Simulation summary

ScNb$_2$B$_6$ (space group P6/mmm) by PET-MAD-S 1.6 (machine-learned potential) → bulk modulus B 198 GPa
CdZn$_3$S$_4$ (space group R3m), neutral Va$_{Zn}$ defect (site 1 of 3), 32-atom cell by HSE06 → calculated largest energy gap near the Fermi level 2.633 eV, calculated energy of the lowest unoccupied state relative to the highest occupied state 0.000 eV [lab value: Cd0.25Zn0.75S (alloy, P63mc): band gap = 3.2 eV (film, optical absorption)]
NiAg$_2$Al$_5$ (space group R3m) by OFR2 → N(E) within ~0.4 eV of E$_F$ 0.430 states/eV per atom
BaSi$_6$ (space group Cmcm), neutral Si$_{i}$ defect, 28-atom cell by GGA-PBEsol (remark: doubtful: it relaxed to a cell whose proportions differ from the given one's by over 8%) → N(E) within ~0.4 eV of E$_F$ 0.352 states/eV per atom
beta-PdCu, Na$_{Cu}$ defect, 1 in 16 by r²SCAN → substitution energy E$_{sub}$ 0.56 eV
RbCl$_3$ (space group R-3m), F$_{Cl}$ defect (2-fold site), 4.17% F by PBE0 → calculated largest energy gap near the Fermi level 3.852 eV, calculated energy of the lowest unoccupied state relative to the highest occupied state 3.852 eV
CaYSeS (space group R3m), (11-20) surface plane, 5.9 Å film by HSE06 → calculated band gap E$_g$ 0.00 eV
Sc3Ti5N8 (space group R-3m) by HLE17 → calculated band gap E$_g$ 0.00 eV